formula	symmetry	theory	result	measured
Mo2N	I41/amd	GGA-PBE	formation energy -0.27 eV/atom	formation enthalpy = -0.2829 eV/atom (powder, 298 K, combustion calorimetry)
Sc5Ge3	No. 193	r²SCAN0	volume 20.0 Å³/atom	-